DFT results

AFQMC on the volume (with the RPA's size correction) run on Na2Li2AgCl5 (sodium lithium silver chloride) (Immm, no. 71) finished: AFQMC bulk modulus = 35 GPa, V_AFQMC = 19.53 A^3/atom, auxiliary-field quantum Monte Carlo correction to the volume = -1.6 %
AFQMC on the volume (with the RPA's size correction and r2SCAN's curve) run on Zn2As2O7 (C2/m, no. 12) finished: AFQMC bulk modulus = 116 GPa, V_AFQMC = 11.90 A^3/atom; vs experiment: Zn2As2O7 (C2/c): volume 12.13 Å³/atom (240 K, diffraction)
AFQMC on the volume (with the RPA's size correction) run on MgZn3O4 (magnesium zinc oxide) (I-42m, no. 121) finished: AFQMC bulk modulus = 129 GPa, V_AFQMC = 11.87 A^3/atom, auxiliary-field quantum Monte Carlo correction to the volume = 0.6 %